Simulation summary

PBE run on Co5Ag6Cu (P3m1) finished: a = 2.744 Å, lattice parameter c = 26.89 Å, calculated density = 9.520 g/cm³, average nearest-neighbor distance = 2.627 Å, shortest Cu–neighbor distance in the first coordination shell = 2.744 Å, d_max from Cu to its first coordination shell = 2.762 Å
LDA run on tritantalum pentanitride (Ta3N5) (No. 44), +3% equibiaxial strain in (001), other strain components zero finished: directionally averaged hole effective mass (harmonic mean) = 1.197 m0, ΔE vs. the undeformed cell = 36.13 meV per atom, average in-plane stress (tensile positive) = 16.18 GPa
LDA run on Zn3SiGe2N6 (No. 12) (remark: doubtful) finished: electron effective mass = 0.41 m0
CHGNet 0.3.0 (machine-learned potential) run on MgZnO2 (No. 156), (10-10) biaxial strain, ε = -2% finished: ΔE vs. the undeformed cell = 6.861 meV per atom, average in-plane stress (tensile positive) = -5.673 GPa
PBEsol run on hcp elemental cadmium (No. 194), pressure: 2 GPa finished: a = 2.951 Å, lattice parameter c = 5.369 Å, calculated density = 9.220 g/cm³, average nearest-neighbor distance = 2.951 Å, shortest Cd–neighbor distance in the first coordination shell = 2.951 Å, d_max from Cd to its first coordination shell = 3.179 Å; vs measured: Cd (P63/mmc) at ambient pressure: density = 8.7 g/cm³ (given as specific gravity); Cd (hexagonal, P63/mmc) at ambient pressure: a = 2.98, c = 5.62 Å
PBEsol run on Li2CuTeS3I (No. 8), (010) biaxial strain, ε = -1% finished: calculated minimum vertical band gap = 1.150 eV
PBE run on SiSn (No. 164) (remark: without LO-TO splitting) finished: top zone-centre optical mode = 366 cm⁻¹
PBEsol run on TiWSi (No. 189) finished: density of states within about 0.2 eV of the Fermi energy = 0.877 states/eV per atom
PBE run on ZrTiSi4 (Amm2) finished: ΔEf = -0.61 eV/atom
r2SCAN+rVV10 run on SnGeSi2O8 (No. 5), -0.8% axial strain in the [100] direction finished: electron effective mass = 0.54 m0
PBEsol+D3(BJ) run on Ga5AlP6 (No. 21), (001) biaxial strain, ε = -1.2% finished: electron effective mass = 0.34 m0
r2SCAN run on zinc tin nitride (ZnSnN2) (No. 46) finished: calculated bandgap energy = 0.00 eV
LDA run on MnCo2Al (No. 139) finished: magnetic moment per atom = 0.00 μ_B/atom; vs measured: MnCo2Al (Fm-3m): saturation moment per atom = 1.01 μB (bulk)
PET-OMAD-S (machine-learned potential) run on InGaAsSb (No. 25) finished: K0 = 50 GPa
PBEsol+D3 run on Ga2Al3P3As2 (R3m) finished: directionally averaged hole effective mass (harmonic mean) = 0.232 m0
PBEsol run on Hf2ZrSnO8 (P1), +0.8% uniaxial strain along [001] finished: electron effective mass = 1.34 m0
optB88-vdW run on In4P3Sb (No. 156) finished: calculated bandgap energy = 0.00 eV
PBEsol run on Ba3LaBi2 (No. 71) finished: a = 4.961 Å, length of lattice vector b = 5.244 Å, lattice parameter c = 18.62 Å, calculated density = 6.643 g/cm³, average nearest-neighbor distance = 3.516 Å
r2SCAN run on ScAu2FeO4 (No. 12), (001) biaxial strain, ε = -1% finished: volume = 13.0 Å³ per atom
PBE run on BN (F-43m) finished: volume = 5.9 Å³ per atom; vs measured: volume = 5.91 Å³/atom (diffraction)
PBEsol run on Hf3N2O3 (No. 63), -1.5% axial strain in the [100] direction finished: electron effective mass = 0.86 m0
PBEsol run on MnFePtCo (No. 99), -4.5% axial strain in the [001] direction finished: magnetic moment per atom = 2.16 μ_B/atom
PET-OMat-S (machine-learned potential) run on NbRuN2 (No. 174), pressure: 1.5 GPa finished: volume = 11.2 Å³ per atom
rev-vdW-DF2 run on GaB3As4 (No. 44), pressure: 3 GPa finished: volume = 18.2 Å³ per atom